{"compound": "RuNiCu", "space_group": "P3m1", "method": "SevenNet-0 (machine-learned potential)", "elastic constant C44 [GPa]": 54.86, "Hill-averaged Poisson ratio": 0.366, "longitudinal wave speed cL in a polycrystal [km s⁻¹]": 4.753, "vt (polycrystal) [km s⁻¹]": 2.187, "ΘD (elastic) [K]": 317.7}
{"compound": "Zr4WC5", "space_group": "R-3m", "system": "+2% biaxial strain in the (0001) plane", "method": "PBEsol", "average volume per atom [A^3/atom]": 12.5}
{"compound": "ilmenite CdTiO₃", "method": "PBEsol", "remark": "without LO-TO splitting", "highest optical phonon frequency at Γ [cm-1]": 675, "expt.": "highest zone-centre phonon = 694 cm⁻¹ (powder, Raman spectroscopy)"}
{"compound": "Ag₄CuNiGe₂", "space_group": "Pmm2, no. 25", "method": "PBE", "average volume per atom [A^3/atom]": 16.1}
{"compound": "CuInSnO₄", "space_group": "Pmc2₁, no. 26", "system": "at 10 GPa", "method": "r²SCAN", "longest center-to-vertex distance in the Cu coordination polyhedron [Å]": 2.243, "(V − V0)/V0 [%]": -6.470}
{"compound": "BaIn₂", "space_group": "P4/nmm, no. 129", "system": "-4.5% uniaxial strain along [110]", "method": "HSE06", "calculated energy band gap [eV]": 0.00}
{"compound": "2H-WSe₂", "method": "PET-MAD-S 1.6+D3(BJ) (machine-learned potential)", "elastic constant C44 [GPa]": 3.73, "Hill-averaged Poisson ratio": 0.255, "expt.": "WSe2 (2H, P63/mmc): C44 = 18.6 GPa (few layers, 300 K, Raman spectroscopy with linear chain analysis)"}
{"compound": "BiTaO₄", "space_group": "I4₁/amd, no. 141", "method": "PBE", "average volume per atom [A^3/atom]": 16.2, "expt.": "BiTaO4 (Pnna): volume = 13.72 Å³/atom (diffraction)"}
{"compound": "Ge2SSe", "system": "sheet, +1% uniaxial strain in its plane, at right angles to a shortest lattice vector", "method": "CHGNet 0.3.0 (machine-learned potential)", "remark": "doubtful: it relaxed to a cell whose proportions differ from the given one's by over 8%", "lowest ω_opt(Γ) (< 0 if imaginary) [cm-1]": 59.93}
{"compound": "ZrSiC2", "space_group": "P63mc", "method": "PBEsol", "mh* (harmonic average over directions) [m₀]": 0.743}
{"compound": "NdFe₂Ni₆Ge₃", "space_group": "C2/c, no. 15", "method": "PBE", "E_f [eV per atom]": -0.31}
{"compound": "L12 Pd₃Au", "system": "-2% biaxial strain in the (110) plane", "method": "PET-OMAD-S (machine-learned potential)", "average volume per atom [A^3/atom]": 14.9}
{"compound": "CaHfLi₂Sn₄", "space_group": "P4/mmm, no. 123", "method": "WC", "remark": "doubtful", "electronic density of states near the Fermi level (within about 0.2 eV) [states/eV per atom]": 0.389}
{"compound": "Co₂CuAl₂", "space_group": "R-3m, no. 166", "system": "-3.6% biaxial strain in the (0001) plane", "method": "PBE", "remark": "doubtful", "E_strained − E_unstrained [meV atom⁻¹]": 32.52, "direction-averaged in-plane stress σip (positive for tension) [GPa]": -11.12}
{"compound": "La3YC", "space_group": "Pm-3m", "method": "PET-MAD-S 1.6 (machine-learned potential)", "average volume per atom [A^3/atom]": 30.3}
{"compound": "CaAgPO₄", "space_group": "Cmcm, no. 63", "method": "MACE-MPA-0+D3(BJ) (machine-learned potential)", "average volume per atom [A^3/atom]": 13.0}